First-principles data

compound & symmetry & case & method & V/N [Å³ per atom] & experimental value \\
\hline
Si2Br & R-3m, rhombohedral & - & rev-vdW-DF2 & 24.7 & - \\
Sr2K2NiO2Se2 & I4/mmm, tetragonal & - & r2SCAN meta-GGA & 21.1 & - \\
rhombohedral KNbO3 & R3m, rhombohedral & - & SevenNet-l3i5 (machine-learned potential) & 13.7 & KNbO3 (P4mm): volume 12.98 Å³/atom (diffraction) \\
MgAuIn & F-43m, cubic & - & PET-OMat-S (machine-learned potential) & 23.2 & - \\
Ta4NiCo & I422, tetragonal & - & EAM (force field) & 15.6 & - \\
CaPdAg4 & F-43m, cubic & - & r2SCAN meta-GGA & 19.2 & - \\
GaBNP & Pmc21, orthorhombic & -3.6% uniaxial strain along [100] & DFT (PBEsol) & 11.4 & - \\
Na2LaBiTe2S2 & P2/m, monoclinic & - & r2SCAN meta-GGA & 30.0 & - \\
CdSe & P42/mnm & - & r2SCAN meta-GGA & 30.4 & CdSe (P63mc): volume 28.05 Å³/atom (diffraction) \\
VAuGa2 & P4/mmm, tetragonal & - & DFT-LDA & 14.6 & - \\
Ca4ZnCuO6 & C2/m, monoclinic & - & DFT (PBEsol) & 12.4 & - \\
rhombohedral Al4C3 & - & - & SevenNet-l3i5 (machine-learned potential) & 11.7 & volume 11.42 Å³/atom (diffraction) \\